Computed values

TiSiC₂ in P6₃mc, carbon-site phosphorus (P_{C}) (next to 1 Si and 3 Ti), 1 in every 16 substituted by PBEsol => lattice constant a 3.233 Å, lattice constant c 10.56 Å, mean distance from the doped site to its 4 nearest neighbours 2.256 Å, change in volume per atom 3.370 %
MgCuZn in Imma, Cd substituting for Mg, 25% Cd by PBEsol => density of states within about 0.4 eV of the Fermi level 0.230 states/eV per atom
LiAlO₂ (lithium aluminate) in P4₁2₁2, neutral vacancy on the aluminum sublattice (V_{Al}), 32-atom supercell by r2SCAN => calculated widest gap near the Fermi level 4.275 eV, calculated gap between filled and empty levels 0.716 eV
VPO5 in C2/m, neutral P vacancy, 28-atom cell, from the pure elements by PBEsol (remark: doubtful) => formation energy 11.1 eV
MgGeN₂ (magnesium germanium nitride) in P3m1, (11-20)-oriented surface, film thickness 8.1 Å by PBE => surface energy 1.1 J/m2
orthorhombic nickel germanide(010) in Pnma, film thickness 5.2 Å by PBE => surface energy 1.4 J/m2
HfTi3N4 in Cmmm by r2SCAN => lattice constant a 6.100 Å, lattice constant b 8.631 Å, lattice constant c 3.060 Å
GeSi₅ in P-3m1, germanium-site bismuth (Bi_{Ge}), 1 in every 6 substituted by TPSS (remark: doubtful: it includes the strain energy of another functional's geometry) => substitution energy 1.8 eV
TaNbW₂S₈ in Pmm2, tungsten-site molybdenum (Mo_{W}) (site 2 of 2), 1 in every 4 substituted by GFN1-xTB (tight binding) => density of states within about 0.4 eV of the Fermi level 0.501 states/eV per atom
alpha-NaFeO2-type potassium bismuth sulfide(11-20), film thickness 12.3 Å by PBEsol => surface energy 0.4 J/m2
titanium dioxide(B), (100)-oriented surface, film thickness 11.8 Å by PBE => electron affinity 4.7 eV; vs experiment: TiO2 (phase not stated): electron affinity = 4 eV
AlSb (aluminum antimonide), (110)-oriented surface, film thickness 4.4 Å by HSE06 => ionization energy 5.6 eV; vs experiment: ionisation energy = 5.22 eV ((110) face)
Na₄LiF₅ in R-3m by PBEsol => lattice constant a 3.196 Å, lattice constant c 39.41 Å
Mg4ZnO5 in C2/m, neutral O vacancy (next to 6 Mg), 30-atom cell by PBEsol => mean outward shift of the defect site's first shell of neighbours 0.017 Å, largest shift of a host atom 0.024 Å
In₃Al₄P₄As₃ in Cm, arsenic-site selenium (Se_{As}) (site 3 of 3), 1 in every 9 substituted by PBE+D3(BJ) => calculated widest gap near the Fermi level 0.570 eV, calculated gap between filled and empty levels 0.000 eV
Cr4O4BrCl3, sheet by HSEsol (remark: doubtful) => ionization energy 7.2 eV